Simulation summary

TaGe2Sb (P3m1) | r2SCAN+D3(BJ) | cell volume per atom: 24 Å3/atom
TaNbRu2 (I4/mmm), at 10 gigapascals | PBE | cell volume per atom: 15 Å3/atom
ZrWS4 (P2/m), at 1 gigapascals | rev-vdW-DF2 | cell volume per atom: 19 Å3/atom
normal spinel Mg2SnO4 (Fd-3m) | optB88-vdW | cell volume per atom: 12 Å3/atom
Eu3STe2 (P-3m1) | PBE (remark: doubtful) | cell volume per atom: 31 Å3/atom
Ga4SbP3As2 (Cm) | PBEsol | cell volume per atom: 23 Å3/atom
NiPt (R-3m) | vdW-DF-C09 | cell volume per atom: 13 Å3/atom
Ba2ZrTiO6 (P4/mmm) | PET-OMat-S+D3(BJ) (machine-learned potential) | cell volume per atom: 14 Å3/atom
Ga7Te10 (R32), -2.4% uniaxial strain along [1-100] | r²SCAN | cell volume per atom: 32 Å3/atom; vs expt.: unstrained Ga7Te10 (R32): volume 31.10 Å³/atom (diffraction)
MoReS2Te2 (Imm2), (001) biaxial strain, ε = +1.2% | PET-OMAD-S (machine-learned potential) | cell volume per atom: 22 Å3/atom
hcp Cu | PBE | cell volume per atom: 12 Å3/atom; vs expt.: Cu (Fm-3m): volume 11.81 Å³/atom (diffraction)
NaCrSe2 (R-3m) | SevenNet-0 (machine-learned potential) | cell volume per atom: 21 Å3/atom; vs expt.: volume 20.50 Å³/atom (300 K, diffraction)
Ni2PCl (P-4m2) | PET-OMat-S (machine-learned potential) | cell volume per atom: 16 Å3/atom
GaAl2N3 (P63mc) | PET-MAD-S 1.6 (machine-learned potential) | cell volume per atom: 11 Å3/atom
NiAgGa2 (Amm2) | MACE-MPA-0 (machine-learned potential) | cell volume per atom: 17 Å3/atom
La3Si2 (P4/mbm) | SevenNet-l3i5 (machine-learned potential) | cell volume per atom: 28 Å3/atom
Al | PBEsol | cell volume per atom: 16 Å3/atom; vs expt.: volume 16.41 Å³/atom (diffraction)
Ge2HfSnO6 (I4/m) | MACE-MPA-0 (machine-learned potential) | cell volume per atom: 13 Å3/atom
TiNbRu4IrAl3 (Amm2), (100) biaxial strain, ε = -0.75% | PET-OMAD-S (machine-learned potential) | cell volume per atom: 14 Å3/atom
antiperovskite Cr3GaN, +1.5% axial strain in the [111] direction | LDA | cell volume per atom: 11 Å3/atom
Au2CuInSn4 (Pmn21) | PBEsol | cell volume per atom: 23 Å3/atom
GaAl3O6 (Pm), +1.6% biaxial strain in the (001) plane | PBEsol | cell volume per atom: 10 Å3/atom
ZrGeSi2O8 (Pm) | PET-OMAD-S+D3(BJ) (machine-learned potential) | cell volume per atom: 9 Å3/atom
BaHfGe2Cl (Cc), +2.4% uniaxial strain along [100] | r²SCAN | cell volume per atom: 27 Å3/atom